Simulation summary

Task: estimate the r2SCAN result for the (10-12) surface of Nb5N6 [P63/mcm].
Answer: γ_surf 2.0 J/m^2

Q: What does a hybrid's calculation of manganese's light (HSE06 ΔSCF on r2SCAN+U's structure, scaled to measurement) give for Zn2Sc2O5 [R3m]?
A: The Mn²⁺ emission energy is 2.033 eV.

Task: estimate the HSE06 result for K24Ag7BiF48 [P-1].
Answer: theoretical electronic band gap 1.9 eV

Q: What does a hybrid's calculation of manganese's light (HSE06 ΔSCF on r2SCAN+U's structure, scaled to measurement) give for Ag2Cd3Cl8 [C2/m]?
A: The Mn²⁺ emission energy is 1.825 eV.

Q: What does r2SCAN+rVV10 give for Ag2CdGeTeSe3 (0 0 1) [Cm]?
A: The γ_surf is 0.3 J/m^2.

Task: estimate the r2SCAN result for K2ThTe3 [C2/m].
Answer: magnetic moment per atom 0.0 μ_B/atom

Q: What does r2SCAN give for ScZrGe4 (1 0 2) [Amm2]?
A: The γ_surf is 1.2 J/m^2.

Q: What does r2SCAN give for Ga8As7N [F-43m]?
A: The compression modulus is 77 GPa.

Q: What does the study of adsorption in HSE06 (starting from r2SCAN's structures) give for alpha-zirconium (10-11) [P63/mmc]?
A: The HSE06 adsorption energy of CO is -4.085 eV.

Q: What does r2SCAN+rVV10 give for RhPd5 [P-3m1] (remark: 60% if the elements aren't told apart)?
A: The percentage area of the main crystallographic form in the equilibrium habit is 41 %.

Task: estimate the RPBE result for Fe2P-type Pd2Ge (11-21).
Answer: RPBE adsorption energy of H -0.28 eV

Task: estimate the r2SCAN result for olivine-type Mg2GeS4.
Answer: Eb (hydrogenic donor) 114.9 meV, hydrogenic donor radius 6.9 Å and effective static dielectric constant seen by a point charge 9.3